With GGA-PBEsol, we obtain for orthorhombic Al1 Fe14 Pb1 [Cmmm, no. 65] a net spin moment of 1.91 Bohr magnetons per atom.

With HSE, we obtain for tetragonal Cd1 O8 Sr1 W2 [I-4, no. 82] (remark: doubtful) a harmonic average of the effective mass of holes over crystal directions of 2.361 mₑ.

With GGA-PBEsol, we obtain for monoclinic As2 Ga5 P3 [C2, no. 5] (-2% equibiaxial strain in (010)) an atomic volume of 20.6 Å^3/atom.

Calculations on triclinic Ag2 Cd1 Ga2 S8 Zn3 [P1, no. 1] with SevenNet-l3i5+D3(BJ) (machine-learned potential) yield an atomic volume of 21.1 Å^3/atom.

With HSE, we obtain for hexagonal Al2 Au3 Sr1 [P6/mmm, no. 191] a theoretical energy band gap of 0.00 eV.

With SCAN, we obtain for tetragonal Al2 Rh1 [I4/mmm, no. 139] a theoretical energy band gap of 0.00 eV.

Calculations on 1T-NbTe2 [P-3m1, no. 164] (uniaxially strained by -1.6% along [11-20]) with HSE06+D3(BJ) yield a density of states within about 0.2 eV of the Fermi energy of 0.488 states/eV per atom, a ⟨vF⟩ of 5.905 10⁵ m/s, a strain energy of 2.339 meV/atom and a longitudinal stress in uniaxial tension (+) or compression (−) of -1.936 GPa.

With RPA@r²SCAN, we obtain for orthorhombic Ni3 Ru2 [Immm, no. 71] (remark: doubtful: it includes the strain energy of another functional's geometry) an enthalpy of formation of 0.13 eV atom⁻¹.

With GGA-PBEsol, we obtain for tetragonal Co1 Hg3 Ti4 [P4/mmm, no. 123] (at the lattice parameters of Ti4CoZn3) a density of states within about 0.2 eV of the Fermi energy of 1.199 states/eV per atom, an elastic stiffness constant C11 of 279.2 GPa, an elastic stiffness constant C12 of 237.4 GPa, an elastic stiffness constant C13 of 260.6 GPa, an elastic stiffness constant C33 of 279.3 GPa and an elastic stiffness constant C44 of -116.8 GPa.

With HSE, we obtain for Be2BO3H [R-3c] (+3% biaxial strain in the (0001) plane, other dimensions held) an average nearest-neighbor distance ⟨dNN⟩ of 1.429 Å, a distance from beryllium to the closest atom in its first coordination shell of 1.484 Å and a maximum first-shell bond length around beryllium of 1.663 Å.

With GGA-PBEsol, we obtain for MgHg2Zn2Te5 [R3m] an enthalpy of formation of -0.35 eV atom⁻¹.

With MACE-MPA-0 (machine-learned potential), we obtain for TaRuCoGa [P-43m] an enthalpy of formation of -0.43 eV atom⁻¹.

Calculations on monoclinic Al3 As6 B1 Ga2 [Cm, no. 8] (biaxially strained by +2.4% in the (010) plane, cell otherwise fixed) with M08-SO yield a theoretical direct gap Eg,dir of 3.279 eV.

Calculations on tetragonal Co1 In4 Pd1 [P4/mmm, no. 123] with HSE12s+SOC (remark: doubtful: the run may have ended in a false, metastable or unconverged electronic or spin state) yield a density of states within about 0.2 eV of the Fermi energy of 0.293 states/eV per atom.

Calculations on Nb7Ge [Pm-3] with MS-PBEl yield an atomic volume of 17.6 Å^3/atom.

Calculations on Tl-2212 (Ba2CaCu2Tl2O8) (under 8 GPa) with SG4 yield an atomic volume of 13.5 Å^3/atom. When Ba2CaCu2Tl2O8 (I4/mmm) at ambient pressure is measured, the volume is 14.52 Å³/atom (diffraction).